Simulation summary

Formula  Space group  System  Theory  Calculated band gap [eV]  experiment
Cu₃(NH₃)₄Br₄  No. 87  -  hybrid DFT (HSE06)  2.51  -
Li₃CuMn₄O₁₂  No. 44  -  DFT (r2SCAN)  0.00  -
Cs₂AgBiCl₆  No. 123  -  HSEsol  0.38  Cs2AgBiCl6 (Fm-3m): band gap 2.5 eV (single crystal, diffuse reflectance)
Cs3Li3As2  R-3m  start: r²SCAN  GW (G0W0@r2SCAN)  2.18  -
Ca₄Nb₂O₉  No. 143  -  hybrid DFT (HSE06)  4.99  -
3R-WSe₂  -  -  r2SCAN+D4  1.21  WSe2 (P63/mmc): band gap 1.2 eV (indirect)
PbSnAs₂  No. 156  -  DFT (r2SCAN)  0.00  -
MgSiF6  P312  -  r2SCAN0  11.78  -
V₂MoO₈  No. 1  -  hybrid DFT (HSE06)  2.60  -
Sr₂ScOsO₆  No. 87  -  hybrid DFT (HSE06)  1.83  -
B₂SO₆  No. 5  -  DFT (r2SCAN)  7.16  -
Ni₂AsO₆  No. 149  -  r2SCAN+U  0.00  -
LiAsO₃  No. 52  -  r2SCANh  4.42  -
RbK₂O(NO₂)  No. 108  -  DFT (r2SCAN)  0.18  -
inverse spinel CuFe₂O₄  No. 74  -  hybrid DFT (HSE06)  2.31  -
CuSe₂Cl  No. 14  -  hybrid DFT (HSE06)  1.57  optical gap 1.6 eV (single crystal, 298 K, spectral reflectance)
Rb₂Pt₃Te₄  No. 70  -  hybrid DFT (HSE06)  1.50  -
Li₂FeH₆  No. 44  -  hybrid DFT (HSE06)  3.52  -
CuCo₃S₄  No. 121  -  r2SCANh  0.00  -
Li₃YSb₂  No. 164  -  hybrid DFT (HSE06)  0.18  -
Ca₂MgP₂  No. 62  -  DFT (r2SCAN)  1.70  -
BiNiO₃  No. 146  -  r2SCAN+U  0.92  BiNiO3 (triclinic distorted perovskite, P-1): band gap 1.1 eV (powder, soft X-ray emission and absorption)
SnS  No. 40  -  rev-vdW-DF2  0.37  SnS (orthorhombic, Pnma): band gap 1.09 eV (300 K)
KNaHgTe₂  No. 10  -  hybrid DFT (HSE06)  1.26  -
Sc₂Ti₃Si₃  No. 193  -  DFT-PBE  0.00  -
NaBaVO₄  No. 156  -  hybrid DFT (HSE06)  5.30  -
AcPaO₄  No. 166  -  hybrid DFT (HSE06)  4.85  -
RbKO  P-62m  -  r2SCAN+rVV10  2.63  -
KAuBr₂  No. 62  -  hybrid DFT (HSE06)  4.22  -
La₅Mn₄Si₄H₆  No. 139  -  DFT (r2SCAN)  0.00  -
BaPbLaI7  C2/m  -  hybrid DFT (HSE06)  3.58  -
gamma-P3N5  Imm2  -  hybrid DFT (HSE06)  4.13  P3N5 (amorphous): optical gap 5.1 eV (film, approximate value)